Simulation summary

A two-dimensional (2D) nanosheet of In3Te4 (No. 166) (2L) was studied in LDA (VWN), where its mean density of states in a window of roughly ±0.2 eV centred on EF equals 0.227 states/eV per atom.
When BaCu2Se2 (Pnma) is measured, the band gap is 1.63 eV (diffuse reflectance). BaCu2Se2 (No. 139) was studied in HSEsol, where its calculated widest DOS gap near the Fermi level EF equals 1.197 eV and its calculated occupied-unoccupied gap equals 1.197 eV.
a (110)-oriented LaSO surface (No. 64) (slab thickness = 8.0 Å) was studied in PBEsol+D3(BJ), where its VBM depth below vacuum equals 3.8 eV.
When TiO2 (P42/mnm) is measured, the ionisation energy is 7.36 eV (single crystal, (001) face, photoelectron spectroscopy). a (001)-oriented TiO2 surface (No. 62) (slab thickness = 13.5 Å) was studied in SCAN, where its VBM depth below vacuum equals 6.9 eV.
Within PBEsol, the (010) surface of Hf2CuAl3 (Cm) (6.4 Å film) is found to have a surface energy per unit area of 1.9 J/m2.
Within RPBE, Co2Ni2AlIn3 (No. 107) is found to have a magnetic moment per atom of 0.2 Bohr magnetons per atom.
Within PBEsol, MgCd2S3 (Pmn21) is found to have a ΔEf of -0.9 eV/atom.
Within SevenNet-0 (machine-learned potential), Ta4WTiC6 (C2/m) is found to have a ΔEf of -0.6 eV/atom.